Simulation summary

We ran DFT-HSE06 on PbGeTeSe in R3m and found that its calculated minimum direct energy gap is 1.02 eV.

We ran DFT-HSE06 on K2HgZn2SnTe6 in C2/c and found that its calculated minimum direct energy gap is 1.12 eV.

When Bi2Se2S in R-3m is calculated with HSE06+D3, the calculated minimum direct energy gap is 0.55 eV, the volumetric mass density is 7.67 g/cm^3 and the E_hull (compound itself excluded from the hull) is 3 meV atom⁻¹.

When LiYSnTe3 in Imm2 is calculated with DFT-HSE06, the calculated minimum direct energy gap is 1.58 eV.

We ran DFT-HSE06 on GeSe in C2/m and found that its calculated minimum direct energy gap is 0.57 eV and its calculated Eg^SOC is 0.53 eV. Experimentally, GeSe (orthorhombic layered, Pnma) has a smallest direct gap of 1.21 eV (300 K, photoreflectance). Experimentally, GeSe (orthorhombic) has a band gap of 1.2 eV (approximate value).

When KCaVO4 in P-1 (no spin) is calculated with DFT-HSE06, the calculated minimum direct energy gap is 5.70 eV and the volumetric mass density is 2.72 g/cm^3.

We ran DFT-HSE06 on 3R-BN and found that its calculated minimum direct energy gap is 6.10 eV. Measurements on BN (hexagonal (h-BN), P63/mmc) find a smallest direct gap of 6.45 eV (film, doped, 300 K, photocurrent excitation spectroscopy).

We ran HSE06+D3 on SrCaIn4Sb2As2 in P21/m and found that its calculated minimum direct energy gap is 0.46 eV and its volumetric mass density is 5.68 g/cm^3.

When Mg2AlTaO6 in R3 is calculated with DFT-HSE06, the calculated minimum direct energy gap is 6.42 eV, the calculated Eg^SOC is 6.05 eV, the volumetric mass density is 5.84 g/cm^3 and the E_hull (compound itself excluded from the hull) is 49 meV atom⁻¹.

We ran r2SCAN+rVV10 on Tl2ReTcSe4 in R-3 and found that its calculated minimum direct energy gap is 0.95 eV.

When K2GeH2 in P21/m is calculated with DFT-r2SCAN, the calculated minimum direct energy gap is 1.47 eV.

We ran DFT-HSE06 on PbAl2O4 in Ama2 and found that its calculated minimum direct energy gap is 5.03 eV.